| Formula | Symmetry | Case | observed | Theory | Remark | Volume [Å³/atom] |
|---|---|---|---|---|---|---|
| Cs4HfZrI12 | #166 | biaxial ε_∥ = -1%, (10-10) plane | - | DFT-PBEsol | - | 42.0 |
| AuAg2AsS4 | #111 | - | - | DFT-PBEsol | - | 21.8 |
| TiTa2NbC4 | #160 | biaxial ε_∥ = +2%, (0001) plane | - | PET-MAD-S 1.6 (machine-learned potential) | - | 11.2 |
| rutile VO2 | P42/mnm | +1.2% biaxial strain in the (001) plane | unstrained VO2 (P42/mnm): volume 9.77 Å³/atom (diffraction) | MACE-MPA-0 (machine-learned potential) | - | 10.5 |
| ordered Sn1.5Ge0.5C | #156 | - | - | PET-OMAD-S (machine-learned potential) | - | 19.6 |
| ordered Cd0.5Zn0.5Te | #156 | biaxial ε_∥ = +1%, (0001) plane | - | bond-order (force field) | - | 31.1 |
| WMoN | #160 | pressure: 1.5 GPa | - | DFT-PBEsol | - | 11.8 |
| Sc5AlN6 | #12 | biaxial ε_∥ = +3%, (001) plane | - | PET-OMat-S (machine-learned potential) | - | 11.6 |
| MoCo | Pm-3m | - | - | MACE-MPA-0 (machine-learned potential) | not the ground state | 13.3 |
| ordered Mg0.2Zn0.8O | #160 | biaxial ε_∥ = +3%, (0001) plane | - | DFT-PBEsol | - | 12.2 |
| LiCuV2O4 | #74 | - | - | PBE+U | - | 9.8 |
| Bi3Te2Se | #156 | biaxial ε_∥ = -2.4%, (0001) plane | - | PBE+D3(BJ) | - | 31.4 |
| SnZn3O4 | #156 | - | - | PET-OMat-S (machine-learned potential) | - | 13.9 |
| W2SSe3 | P3m1 | -1.5% uniaxial strain along [1-100] | - | PBE+D3(BJ) | - | 19.0 |
| Pd4Se | #114 | - | - | DFT-r2SCAN | - | 15.9 |
| Li2AgVO3 | #136 | - | - | PBE+U | - | 11.6 |
| 2H-CuAlO2 | #194 | -1.5% [0001] uniaxial strain | unstrained CuAlO2 (P63/mmc): volume 9.99 Å³/atom (diffraction) | DFT-PBEsol | - | 9.9 |
| Ni20B6Sn3 | #225 | -3% [111] uniaxial strain | unstrained Ni20B6Sn3 (Fm-3m): volume 10.26 Å³/atom (diffraction) | DFT-PBEsol | doubtful | 10.0 |
| TiSnS4 | P3m1 | at 2 GPa | - | PBE+D3(BJ) | - | 19.6 |
| rock-salt MgSe | Fm-3m | - | - | DFT-PBE | - | 20.8 |
| In2GaAs3 | #44 | - | - | PET-OMAD-S+D3(BJ) (machine-learned potential) | - | 25.5 |
| Sc5In2N7 | #139 | biaxial ε_∥ = -2%, (110) plane | - | MACE-MPA-0 (machine-learned potential) | - | 11.6 |
| NdTe | Fm-3m | - | volume 30.69 Å³/atom (diffraction) | DFT-r2SCAN | - | 33.3 |
| Na2CoGeO4 | #31 | - | Na2CoGeO4 (Pc): volume 13.38 Å³/atom (diffraction) | SevenNet-l3i5 (machine-learned potential) | - | 13.8 |